First-principles data

formula, space group, case, functional, remark, result, observed
Fe3Al2Si3, P-1, -, B3PW91, -, computed max. energy gap near E_F 1.326 eV; computed highest occupied to lowest unoccupied eigenvalue gap 1.326 eV, "band gap = 0.18 eV (polycrystal, Arrhenius plot of resistivity)"
rhombohedral CrTi₂NbN₄, R3m, "neutral N-site vacancy (next to 6 Ti), 32-atom supercell", r2SCAN meta-GGA, -, "near-Fermi-level density of states (DOS, window half-width ≈ 0.4 eV) 0.374 states/eV per atom; spin polarization ratio near the Fermi energy 5.96 %; maximum local spin moment 2.482 μB", -
orthorhombic TaRhSi, Pnma, "(100) facet, 9.5 Å thick film", r2SCAN+D3(BJ), -, surface formation energy 3.66 J/m2, -
rhombohedral Sc₆ReO₁₂, R-3, "(10-11) facet, 11.7 Å thick film", HSE06 hybrid DFT, -, ionization potential 5.87 eV, -
tetragonal Bi₂OS₂, P4/nmm, "Sb dopant on a Bi site (4-fold site), x_Sb = 5%", mTASK, doubtful, computed max. energy gap near E_F 1.584 eV; computed highest occupied to lowest unoccupied eigenvalue gap 1.584 eV, "undoped Bi2OS2 (tetragonal layered, CeOBiS2 type, P4/nmm): band gap = 0.99 eV (powder, diffuse reflectance)"
hexagonal Sc₆ZnBi₂, P-62m, "neutral Zn on the Bi site, 27-atom supercell, elemental reference states", r2SCAN meta-GGA, -, defect formation energy 1.73 eV, -
Y3AsS2, P-3m1, "(11-20) surface, 7.9 Å film", HSE12, -, computed energy gap 0.00 eV, -
TiAl3-type VPt₃, -, "Ni dopant on a Pt site (site 1 of 2), 1 out of 24", DFT (PBEsol), "doubtful: the cells may be in different spin or electronic states, so their differences needn't come from the stated change", ΔE_sub 0.03 eV, -
orthorhombic ordered SrAg₂Sn₀.₅Ge₁.₅, C222, "Li dopant on an Ag site (site 1 of 3), 1 out of 12", r2SCAN+rVV10+SOC, -, "near-Fermi-level density of states (DOS, window half-width ≈ 0.4 eV) 0.404 states/eV per atom", -
orthorhombic YbF₃, -, "(010) facet, 13.5 Å thick film", DFT (PBEsol), 4f levels left out, ionization potential 9.23 eV, -
triclinic Ti₂PdS₆, P-1, "2D sheet, 3-layer-thick film", HSE06+D3, -, cleavage energy 0.33 J/m2, -
tetragonal NiRh₂S₄, I4₁/amd, -, HSE06 hybrid DFT, -, "near-Fermi-level density of states (DOS, window half-width ≈ 0.4 eV) 0.442 states/eV per atom", -
rhombohedral OsTlO₃, R-3, "(10-11) facet, 9.0 Å thick film", r2SCAN meta-GGA, -, surface formation energy 0.44 J/m2, -
trigonal MgHgBeS₃, P3m1, "(11-20) facet, 5.8 Å thick film", r2SCAN meta-GGA, -, electron affinity χ 3.57 eV, -
orthorhombic TlO₄Br, Pnma, "(001) facet, 11.4 Å thick film", r2SCAN+rVV10, doubtful: it includes the strain energy of another functional's geometry, surface formation energy 0.22 J/m2, -
orthorhombic Rb₂TlBr₃, Immm, -, DFT (PBEsol), -, bulk modulus B_0 16 GPa, -
orthorhombic Sc₆Ru₅Co, Immm, "neutral Co on the Ru site (site 2 of 3), 24-atom supercell, elemental reference states", r2SCAN meta-GGA, -, defect formation energy 0.62 eV, -
tetragonal In₄N₂PAs, P-42m, "neutral P-site vacancy, 32-atom supercell, elemental reference states", PET-OMAD-S+D3(BJ) (machine-learned potential), -, defect formation energy 0.21 eV, -
TaRu2Pt, P4/mmm, "neutral Ta vacancy, 32-atom cell", r2SCAN meta-GGA, -, "avg. 1NN radial relaxation around the defect (+ outward, − inward) -0.022 Å; maximum atomic displacement in the host lattice 0.031 Å", -
triclinic NaSc₇C₆, P1, close dopant pair, DFT-LDA, -, computed highest occupied to lowest unoccupied eigenvalue gap 0.000 eV, -
orthorhombic La₄Sc₄Ge₄CN, Cmmm, -, r2SCAN meta-GGA, -, mean bond length at the C site for 4-fold coordination 2.239 Å, -
rhombohedral Co₂Cu₅, R-3m, "(11-20) facet, 5.0 Å thick film", MACE-MPA-0 (machine-learned potential), -, surface formation energy 1.77 J/m2, -
monoclinic CaAl₂O₄, P2₁/m, -, DFT-LDA, -, computed max. energy gap near E_F 4.905 eV; computed highest occupied to lowest unoccupied eigenvalue gap 4.905 eV, -
orthorhombic Y₂Al₃, Cmcm, -, r2SCAN meta-GGA, -, "near-Fermi-level density of states (DOS, window half-width ≈ 0.4 eV) 0.614 states/eV per atom", -